Calculated properties

According to HSE06, rhombohedral intermetallic MoNi3 [R-3m, no. 166] (remark: doubtful: the cell isn't fully relaxed) has a net magnetization of 0.59 μB per atom. According to PET-OMAD-S (machine-learned potential), tetragonal intermetallic Ag3Al [I4/mmm, no. 139] has a heat of formation of -0.09 eV atom⁻¹. According to LDA, orthorhombic Li4CuNF2 [Immm, no. 71] has an atomic volume of 11.2 Å3/atom. According to r²SCAN, rhombohedral MnSiO3 [R-3, no. 148] ((0001) in-plane biaxial strain of -0.8%) has an atomic volume of 9.3 Å3/atom. When unstrained MnSiO3 (P-1) is measured, the volume is 11.60 Å³/atom (diffraction). At the SevenNet-0 (machine-learned potential) level, ZrMo3N2 [Amm2] (remark: without LO-TO splitting) shows a maximum zone-center phonon frequency (no LO-TO splitting) of 614 1/cm. According to r²SCAN, trigonal barium iridium oxide BaIr2O6 [P-31m, no. 162] has an a of 5.317 Å, a cell length c of 5.542 Å, a crystallographic density Dx of 7.559 g/cc, an average nearest-neighbor distance ⟨dNN⟩ of 2.036 Å and an average bond length from Ir to its 6 closest atoms of 1.953 Å. At the r²SCAN level, monoclinic Ge3TiO8 [P2/m, no. 10] shows a ⟨d⟩ from the Ti site to its 6 NNs of 1.950 Å. At the GGA-PBEsol level, orthorhombic intermetallic V2Mn3Al [Cmmm, no. 65] (ε_[100] = -0.8%, uniaxial) (remark: doubtful) shows a net magnetization of 0.31 μB per atom. At the HSE06 level, orthorhombic yttrium manganese tin silicide YMn2SnSi [Cmcm, no. 63] shows a heat of formation of -0.42 eV atom⁻¹. At the r²SCAN level, chalcopyrite BeSiN2 [I-42d] (+1% biaxial strain in the (110) plane) shows a lowest ω_opt(Γ) (< 0 if imaginary) of 454.0 1/cm, an isotropic average of the lattice thermal conductivity tensor at 300 K of 145.2 W/(m·K), a basal-plane (⊥ c) lattice thermal conductivity at T = 300 K of 136.5 W/(m·K), a κL along the c axis at 300 K of 162.7 W/(m·K) and an average lattice thermal conductivity of the isotopically pure crystal at 300 K of 151.3 W/(m·K). According to GGA-PBEsol, trigonal In3PAsSb [P3m1, no. 156] has a heat of formation of -0.12 eV atom⁻¹. According to HSE06, trigonal intermetallic Ti2PtAl3 [P3m1, no. 156] has a lowest ω_opt(Γ) (< 0 if imaginary) of 60.59 1/cm. According to GGA-PBEsol, rhombohedral CdGaSbSe [R3m, no. 160] ((0001) in-plane biaxial strain of -2%) has an E_strained − E_unstrained of 8.887 meV per atom and a mean in-plane normal stress in the tension-positive convention of -2.207 GPa. At the GGA-PBEsol level, Ba4Te3O [Pm-3m] shows a harmonic mean of the directional hole effective masses of 1.142 m0, a modulus of rigidity (Hill average) of 20.04 GPa, an E_Hill of 50.50 GPa, a highest Gamma-point phonon wavenumber of the calculated cell of 132.2 1/cm, a ν (Hill average) of 0.260 and a longitudinal wave speed cL in a polycrystal of 3.457 km/s. According to r²SCAN, orthorhombic Ga3B2P5 [Imm2, no. 44] (fixed Ga3B2As5 cell) has an average nearest-neighbor distance ⟨dNN⟩ of 2.194 Å and an average distance from the P site to the atoms in its nearest-neighbour shell of 2.236 Å. At the r²SCAN level, W2AgCuAl8 [P312] shows a basal-plane resistivity due to electron-phonon scattering at 300 K of 126.0 μΩ·cm, a c-axis ρe-ph at 300 K of 132.3 μΩ·cm, a λep of 0.921 and an electron mean free path at 300 K of 1.923 nm.